DFT results

We ran HISS on the (110) surface of KVCl6 in F-43m (10.2 Å film) and found that its conduction band minimum below the vacuum level is 6.19 eV. We ran MACE-MPA-0 (machine-learned potential) on hexagonal Sr₂Au₃Ga₆ in P-62m and found that its bulk modulus B is 55 GPa. We ran r2SCAN on tetragonal ScAgTe₂ in P-42₁m and found that its average volume per atom is 26.9 Å³ per atom. We ran PET-OMat-S (machine-learned potential) on Bi-site Sb (Sb_{Bi}) in monoclinic Ca₂ScBiO₆ in P2₁/c (1 in 4) and found that its energy of substitution is -2.50 eV. We ran PBEsol on a (100)-oriented orthorhombic Sc₅Bi surface in Cmmm (8.9 Å film) and found that its work function Φ is 3.22 eV. When neutral O at an interstitial site (Oᵢ) in hexagonal SrPt₂Zn₃ in P6/mmm (36-atom cell, from the pure elements) is calculated with r2SCAN+D3(BJ) (remark: doubtful: it includes the strain energy of another functional's geometry), the defect formation enthalpy ΔHf is -3.19 eV. When cubic TaGe in P2₁3 is calculated with PBEsol, the average volume per atom is 16.4 Å³ per atom. We ran TM on a neutral Sb vacancy defect (Vac_{Sb}) (4-fold site) in tetragonal MgLa₂Ni₄Sb₃ in P-4m2 (30-atom cell, from the pure elements) (remark: doubtful: it includes the strain energy of another functional's geometry) and found that its defect formation enthalpy ΔHf is 4.43 eV. We ran r2SCAN on monoclinic Mg₂Sc₂MnS₆ in C2/m and found that its average volume per atom is 19.4 Å³ per atom. When a (001)-oriented tetragonal PtCu surface in I4₁/amd (20.9 Å film) is calculated with HSE06, the density of states within about 0.2 eV of the Fermi energy is 0.536 states/eV per atom. When a neutral Te vacancy defect (Vac_{Te}) (site 1 of 2) in trigonal Sb₃Te₂S in P-3m1 (48-atom cell, from the pure elements) is calculated with PET-OMat-S+D3(BJ) (machine-learned potential), the defect formation enthalpy ΔHf is 1.48 eV. We ran HSE06 on a (11-20)-oriented rhombohedral ordered Ga₀.₆Al₀.₄P₀.₄Sb₀.₆ surface in R3m (6.2 Å film) and found that its ionization potential (IP) is 5.40 eV. When the (10-10) surface of YNi2Ge in P63/mmc (7.0 Å film) is calculated with HSEsol, the work function Φ is 3.44 eV. We ran PBEsol on a (110)-oriented tetragonal Ta₄Rh₅In surface in P4/mmm (6.1 Å film) and found that its surface energy is 2.51 J m⁻². When tetragonal ordered LiAl₀.₇₅Ga₀.₂₅Se₂ in I-4m2 is calculated with HSE12, the theoretical bandgap is 2.97 eV. When a (100)-oriented orthorhombic BaZnO₂ surface in Pna2₁ (6.3 Å film) is calculated with r2SCAN, the surface energy is 0.53 J m⁻². When β-TeI in C2/m is calculated with rVV10, the average volume per atom is 39.5 Å³ per atom. In experiments on it, the volume is 37.97 Å³/atom (diffraction). We ran TASK on a (001)-oriented tetragonal K₂CdSnS₄ surface in I-42m (13.4 Å film) and found that its ionization potential (IP) is 5.99 eV. When Sn substituting for Ge in rutile GeO2 in P42/mnm (1 in 16) is calculated with PBEsol, the energy of substitution is 0.56 eV. When tetragonal CaMgF₄ in P4/mmm is calculated with PET-OMAD-S (machine-learned potential), the mixing enthalpy with respect to Fm-3m CaF₂ and Fm-3m MgF₂ is 38.39 meV atom⁻¹. We ran optB88-vdW on Sb substituting for Se (site 5 of 6) in a sheet of Pt2SSe3 (16.7% Sb) (remark: doubtful) and found that its work function Φ is 5.88 eV. We ran HSE06 on monoclinic SrPbTa₂O₇ in C2 and found that its ΔEf is -2.70 eV per atom. When a (100)-oriented tetragonal CaMgGa₃ surface in I-4m2 (6.3 Å film) is calculated with PBEsol (remark: doubtful: the cells may differ in a second way, such as a distortion that only some of them made, so their differences needn't come from the stated change), the work function Φ is 3.96 eV. When Al-site Zn (Zn_{Al}) (5-fold site) in tetragonal LaCoAl₆ in P4/mmm (1 in 24) is calculated with SCAN+rVV10 (remark: doubtful: it includes the strain energy of another functional's geometry), the energy of substitution is -0.29 eV. We ran optB88-vdW on trigonal Y₃Ni₂AuIn₃ in P31m and found that its density of states within about 0.4 eV of the Fermi energy is 0.638 states/eV per atom. When a (10-10)-oriented hexagonal Y₂RhGa₃ surface in P6₃/mmc (4.7 Å film) is calculated with vdW-DF2, the work function Φ is 3.41 eV. When a (10-10)-oriented hexagonal Cu₅In surface in P-62m (7.9 Å film) is calculated with r2SCAN, the density of states within about 0.2 eV of the Fermi energy is 0.352 states/eV per atom. When C-site P (P_{C}) (next to 3 Hf, 2 Nb and 1 Ta) in triclinic Hf₃Ta₂NbC₆ in P-1 (1 in 12) is calculated with r2SCAN, the density of states within about 0.4 eV of the Fermi energy is 0.286 states/eV per atom. We ran r2SCAN+rVV10 on a (110)-oriented tetragonal HfTiCu surface in P4/nmm (8.6 Å film) and found that its work function Φ is 4.11 eV. When Ge-site Bi (Bi_{Ge}) in wurtz-stannite Ag₂CdGeS₄ (1 in 4) is calculated with HSE06, the theoretical widest band gap in the vicinity of the Fermi level is 0.895 eV, the theoretical energy gap between occupied and unoccupied states is 0.561 eV, the net spin magnetic moment per cell is 1 μB and the max. atomic spin moment ms is 0.181 μB. Experimentally, undoped Ag2CdGeS4 (orthorhombic) has a band gap of 2.32 eV. When the (110) surface of Hf4ZrCo5 in P4/mmm (8.8 Å film) is calculated with HSE06, the density of states within about 0.2 eV of the Fermi energy is 0.480 states/eV per atom, the electron spin polarization in an energy window around EF is 9.27 % and the max. atomic spin moment ms is 1.693 μB. We ran r2SCAN+rVV10 on a (110)-oriented tetragonal MgIr₄ surface in I4/m (4.3 Å film) and found that its work function Φ is 4.80 eV.